DFT results

| formula | symmetry | system | functional | remark | computed smallest direct gap [eV] | expt. |
|---|---|---|---|---|---|---|
| monoclinic Tl2Hg3Se4 | C2/c | - | r2SCAN0 | - | 3.07 | optical gap 1.57 eV (at an unstated temperature) |
| Bi12TiO20 | I23 | - | PBE0 | - | 4.71 | - |
| monoclinic BaIn2O4 | P21/c | based on the r2SCAN crystal structure | LAK | - | 2.10 | band gap 2.8 eV (monoclinic, powder, diffuse reflectance) |
| normal spinel MgAl2O4 | - | based on the r2SCAN crystal structure | DD-r2SCANH | - | 9.30 | - |
| argyrodite-type Ag7AsS6 | - | - | PBE0 | - | 2.26 | - |
| alpha-K2Hg3Sn2S8 | - | geometry from r2SCAN plus rVV10 nonlocal correlation | mBJ | - | 2.80 | - |
| tetragonal La4InSbS9 | P41212 | - | PBE0 | - | 3.91 | optical gap 2.07 eV |
| cubic vacancy-ordered double perovskite Rb2TeI6 | - | geometry from r2SCAN plus rVV10 nonlocal correlation | r2SCAN0 | - | 2.79 | - |
| ZnSe | - | - | HSE06+D3 | - | 2.53 | band gap 2.7 eV (zincblende, 298 K) |
| tetragonal CsAuI3 perovskite | I4/mmm | geometry from r2SCAN plus rVV10 nonlocal correlation | LC-ωPBE | - | 4.29 | band gap 1.31 eV (mixed-valence double perovskite, direct) |
| chalcopyrite AgAlTe2 | - | - | r2SCANh | - | 2.25 | band gap 2.27 eV |
| alpha-As2Te3 | - | - | vdW-DF2 | - | 0.42 | band gap 1.0 eV (298 K) |
| SiS2-type BeBr2 | - | - | B3LYP | it relaxed far from the starting structure | 6.91 | - |
| orthorhombic AgNbO3 | Pbcm | based on the r2SCAN crystal structure | r2SCANh | - | 2.94 | optical gap 2.8 eV (roughly, at an unstated temperature, by optical absorption, on a polycrystal) |
| orthorhombic Li2GeO3 | Cmc21 | - | r2SCANh | - | 5.57 | optical gap 6.0 eV |
| monoclinic RbPb2Cl5 | P21/c | - | r2SCAN0 | - | 5.76 | band gap 4.83 eV (monoclinic) |
| rutile SnO2 | P42/mnm | - | vdW-DF3-opt2 | - | 0.84 | band gap 3.7 eV (n-type) |
| orthorhombic Cu2ZnSiS4 | Pmn21 | based on the r2SCAN crystal structure | CAM-B3LYP | - | 5.52 | smallest direct gap 3.32 eV (wurtz-stannite, 300 K) |
| Ba2YInSe5 | Cmc21 | - | HSEsol | - | 2.02 | band gap 2.31 eV (powder, diffuse reflectance) |
| wurtzite MgTe | P63mc | - | HSE06 hybrid DFT | - | 3.30 | band gap 3.49 eV (β, wurtzite, direct) |
| trigonal BaCu2GeS4 | P3121 | - | DFT (PBE) | - | 0.92 | band gap 2.47 eV (powder) |
| hexagonal Fe2Mo3O8 | P63mc | at the r2SCAN+U geometry | HLE17 | - | 0.61 | band gap 1.0 eV (polar hexagonal A2Mo3O8 (kamiokite type), single crystal, optical transmittance) |
| beta-MgMoO4 | C2/m | - | PBE+U | - | 3.77 | optical gap 4.97 eV (the energy at which the edge's Urbach tails converge, from 100 to 500 K, by optical absorption, on a single crystal) |
| monoclinic LuCd4O(BO3)3 | Cm | based on the r2SCAN crystal structure | G0W0@HSE06 | - | 4.66 | - |